Task: estimate the HSE result for CdTe (P4₂/mnm, No. 136).
Answer: calculated band gap 1.7 eV
In the lab, CdTe (F-43m) shows a band gap of 1.5 eV (bulk).

Q: What does HSE06+D3 give for body-centered cubic SF₆?
A: The calculated band gap is 9.3 eV.

Q: What does DD-RSH-CAM give for Al₂O₃ (Pnma, No. 62)?
A: The calculated band gap is 7.8 eV.
Measurements on Al2O3 (hR10, R-3c) find a band gap of 8.7 eV (ceramic, >99% purity).

Task: estimate the HSE result for BeLi₂SiTe₄ (P1, No. 1).
Answer: calculated band gap 1.2 eV

Q: What does HSE06+D3 give for C18H14O2Se2 (P-1) (+3% biaxial strain in the (001) plane, other dimensions held)?
A: The calculated band gap is 1.5 eV.

Q: What does PBEsol+D3 give for Hg₃PbS₃Te (R3m, No. 160)?
A: The calculated band gap is 0.0 eV.

Q: What does HSE give for PdLa₄O₇ (C2/m, No. 12) (under uniaxial strain of -1% in the [001] direction)?
A: The calculated band gap is 2.2 eV.

Task: estimate the BEEF-vdW result for Sn₃Pd₂ (P3̄m1, No. 164) (keeping the Pd₂In₃ lattice).
Answer: calculated band gap 0.0 eV

Q: What does HSE give for Cd3MgZn2Se5Te (Cm) (+0.75% shear strain between [100] and [010])?
A: The calculated band gap is 1.9 eV.

Task: estimate the HSE result for HfNa₂F₆ (P3̄1m, No. 162).
Answer: calculated band gap 9.7 eV

Q: What does HSE give for W₂Nb₅ (R3̄m, No. 166) (keeping the V₅W₂ lattice)?
A: The calculated band gap is 0.0 eV.

Task: estimate the r²SCAN result for ZnCd₂S₂Se (P3m1, No. 156).
Answer: calculated band gap 1.1 eV

Q: What does r2SCAN+D3(BJ) give for InHgAsSe (R3m, No. 160)?
A: The calculated band gap is 0.0 eV.

Task: estimate the HSE result for Ni₂PtCo₃ (P2/m, No. 10) (under uniaxial strain of +2.25% in the [010] direction, other dimensions fixed).
Answer: calculated band gap 0.0 eV

Task: estimate the DD-r2SCANH result for Na5H4F (R-3m) (-0.5% biaxial strain in the (0001) plane).
Answer: calculated band gap 6.5 eV

Q: What does r²SCAN give for GaNaS₂ (I4̄2d, No. 122) (keeping the AgGaS₂ lattice)?
A: The calculated band gap is 3.7 eV.

Q: What does HSE give for TiCo (Pm-3m) (+2% biaxial strain in the (110) plane)?
A: The calculated band gap is 0.0 eV.
Experimentally, unstrained TiCo (Pm-3m) has a band gap of 0 eV (a metal, no gap).

Q: What does HSE give for Cu₃CrLa₂P₄ (P4̄m2, No. 115)?
A: The calculated band gap is 0.0 eV.

Task: estimate the DSH result for AsS (C2/c, No. 15).
Answer: calculated band gap 3.1 eV
As measured, AsS (P21/c) has a band gap of 2.4 eV (single crystal, photoconductivity threshold).

Q: What does M06-2X give for BaSrTi2Sn4O12 (I4mm) (+2% biaxial strain in the (001) plane)?
A: The calculated band gap is 5.3 eV.

Q: What does LAK give for AgCuSe2 (P21/c)?
A: The calculated band gap is 0.0 eV.

Q: What does HSE give for WO₂ (Pbcn, No. 60)?
A: The calculated band gap is 0.0 eV.

Task: estimate the HSE06+D3 result for orthorhombic PbO (at 2 GPa).
Answer: calculated band gap 3.0 eV
Experimentally, PbO (massicot, Pbcm) at ambient pressure has a band gap of 2.8 eV.

Q: What does HSE give for CuSrSb (P6₃/mmc, No. 194)?
A: The calculated band gap is 0.4 eV.